{"compound": "tetragonal ordered KAl0.5In0.5Te2", "space_group": "I-42m", "method": "LDA", "atomic volume [Å^3/atom]": 31.0}
{"compound": "tetragonal Ag3BiTe4", "space_group": "I-42m", "method": "PET-OMAD-S (machine-learned potential)", "atomic volume [Å^3/atom]": 32.9}
{"compound": "tetragonal AgAlSiS4", "space_group": "I-4", "method": "MACE-MPA-0 (machine-learned potential)", "atomic volume [Å^3/atom]": 22.4}
{"compound": "Mo (molybdenum)", "system": "+1% strain applied along the [110] axis", "method": "LDA", "atomic volume [Å^3/atom]": 15.2, "experiment": "unstrained Mo (Im-3m): volume 15.57 Å³/atom (diffraction)"}
{"compound": "Cd4SnSe5", "space_group": "I4/mmm", "method": "mBEEF", "atomic volume [Å^3/atom]": 24.0}
{"compound": "tetragonal WCu2In", "space_group": "P4/mmm", "method": "HSE06", "atomic volume [Å^3/atom]": 14.9}
{"compound": "ScCo2Pb", "space_group": "Fm-3m", "method": "LDA", "atomic volume [Å^3/atom]": 14.5}
{"compound": "trigonal Ta2TiCo9", "space_group": "P-3m1", "system": "ε_biax = -3% in the (0001) plane", "method": "PET-MAD-S 1.6 (machine-learned potential)", "atomic volume [Å^3/atom]": 11.0}
{"compound": "rhombohedral ScBS3", "space_group": "R-3c", "method": "PBEsol", "atomic volume [Å^3/atom]": 18.7}
{"compound": "cubic ZrAgZn2", "space_group": "Fm-3m", "method": "r2SCAN", "atomic volume [Å^3/atom]": 16.6}
{"compound": "triclinic KLaIn2I5Cl", "space_group": "P1", "method": "LDA", "atomic volume [Å^3/atom]": 41.4}
{"compound": "Zr3V3C5N", "space_group": "P4/mmm", "method": "PBEsol", "atomic volume [Å^3/atom]": 10.8}
{"compound": "Cu3Au-type Pt3Cd", "system": "ε_biax = -1.6% in the (001) plane", "method": "PET-MAD-S 1.6 (machine-learned potential)", "atomic volume [Å^3/atom]": 15.9}
{"compound": "tetragonal ordered Cd0.25Zn0.75Se", "space_group": "P-4m2", "system": "ε_biax = +1.5% in the (110) plane", "method": "Stillinger-Weber (force field)", "atomic volume [Å^3/atom]": 24.3}
{"compound": "stannite Cu2CdGeSe4", "space_group": "I-42m", "method": "PET-OMAD-S (machine-learned potential)", "atomic volume [Å^3/atom]": 22.6}
{"compound": "CdTe", "space_group": "R3m", "method": "PBEsol", "atomic volume [Å^3/atom]": 34.2, "experiment": "CdTe (F-43m): volume 34.01 Å³/atom (diffraction)"}
{"compound": "MgCdTe2", "space_group": "Cm", "method": "PET-MAD-S 1.6 (machine-learned potential)", "atomic volume [Å^3/atom]": 34.4}
{"compound": "Pt (platinum)", "system": "ε_biax = +0.5% in the (110) plane", "method": "SOGGA", "atomic volume [Å^3/atom]": 14.9, "experiment": "unstrained Pt (Fm-3m): volume 15.08 Å³/atom (diffraction)"}
{"compound": "orthorhombic Sc2YN3", "space_group": "Pmmn", "method": "PBEsol", "atomic volume [Å^3/atom]": 12.2}
{"compound": "rhombohedral MgAl2TiO6", "space_group": "R-3", "method": "rigid-ion Morse (force field)", "atomic volume [Å^3/atom]": 10.0}
{"compound": "orthorhombic Sc3TaN4", "space_group": "Cmmm", "method": "PET-OMAD-S (machine-learned potential)", "atomic volume [Å^3/atom]": 10.8}
{"compound": "rhombohedral HgHfI6", "space_group": "R-3", "method": "PBEsol", "atomic volume [Å^3/atom]": 36.4}
{"compound": "La2Ni", "space_group": "I4/mcm", "method": "LDA", "atomic volume [Å^3/atom]": 24.3}
{"compound": "rhombohedral Sc2PbSb", "space_group": "R-3m", "method": "HSE06", "atomic volume [Å^3/atom]": 25.9}
{"compound": "tetragonal MgScGa2", "space_group": "P4/mmm", "method": "AM05", "atomic volume [Å^3/atom]": 17.8}
{"compound": "CaPb2Br5Cl", "space_group": "Cm", "method": "r²SCAN+rVV10", "atomic volume [Å^3/atom]": 32.3}
{"compound": "Ta4W", "space_group": "R-3m", "method": "PBEsol", "atomic volume [Å^3/atom]": 17.2}
{"compound": "cubic RuCuAl6", "space_group": "Fm-3m", "method": "PBEsol", "atomic volume [Å^3/atom]": 14.3}
{"compound": "tetragonal ScZrAuZn", "space_group": "P4mm", "method": "r2SCAN", "atomic volume [Å^3/atom]": 18.9}
{"compound": "orthorhombic SrPdAl3", "space_group": "Fmm2", "method": "PBEsol", "atomic volume [Å^3/atom]": 20.5}
{"compound": "cubic SnSTe", "space_group": "F-43m", "method": "PET-OMat-S (machine-learned potential)", "atomic volume [Å^3/atom]": 29.5}
{"compound": "hexagonal NbRu5", "space_group": "P-62m", "method": "PET-OMAD-S (machine-learned potential)", "atomic volume [Å^3/atom]": 14.0}